- ZnGa5Al6Nb3O24 in Cm: r²SCAN heat of formation -2.70 eV/atom
- D019 WCo3: r2SCAN, at 300 K with vibrations vibrationally corrected r²SCAN volume at room temperature 11.61 Å^3/atom [measured: volume = 11.69 Å³/atom (diffraction)]
- Sb2SeS2 in Pnma, orthorhombic, carriers: electrons: HSE06 with spin-orbit coupling where it matters, at 300 K electron density-of-states effective mass (HSE06) 0.94 m₀
- AuI in P4/nmm, tetragonal: HSE06 with spin-orbit coupling theoretical VBM–CBM gap 0.67 eV